According to GGA-PBEsol, Co2ZnGe2 (P-3m1) (on the lattice of Co2SiGe2) has a mean density of states in a window of roughly ±0.2 eV centred on E_F of 0.567 states/eV per atom. At the GGA-PBEsol level, tetragonal NbNi2 (I4/mmm, #139) shows a mean density of states in a window of roughly ±0.2 eV centred on E_F of 0.599 states/eV per atom, a mean Fermi speed of 3.339 10⁵ m/s, a Hill shear modulus of 66.19 GPa, a Young's modulus (Voigt–Reuss–Hill average) of 180.5 GPa, a C11 of 261.9 GPa and a C12 of 229.5 GPa. At the BEEF-vdW level, orthorhombic ordered Hf0.5Ti0.5B2 (Immm, #71) shows a mean density of states in a window of roughly ±0.2 eV centred on E_F of 0.132 states/eV per atom. At the SOGGA level, rhombohedral ZrTi2VN4 (R3m, #160) shows a mean density of states in a window of roughly ±0.2 eV centred on E_F of 0.501 states/eV per atom. At the vdW-DF-C09 level, In2Bi2S5 (P-3m1) shows a mean density of states in a window of roughly ±0.2 eV centred on E_F of 0.218 states/eV per atom. At the r2SCAN+D3(BJ) level, CaInGe (C2/m) (on the lattice of SrInGe) shows a mean density of states in a window of roughly ±0.2 eV centred on E_F of 0.248 states/eV per atom. At the PBEsol+SOC level, InSnSb2 (R-3m) (remark: doubtful) shows a mean density of states in a window of roughly ±0.2 eV centred on E_F of 0.527 states/eV per atom. According to HSE, Fe3Si (Fm-3m) (-0.8% uniaxial strain along [001]) has a mean density of states in a window of roughly ±0.2 eV centred on E_F of 0.332 states/eV per atom, a spin polarization ratio near the Fermi energy of -30.54 % and a max. atomic spin moment m_s of 2.967 Bohr magnetons. Experimentally, unstrained Fe3Si (DO3 ordered, Fm-3m) has an ordered moment of 1.35 μB (for Fe, polarized neutron diffraction).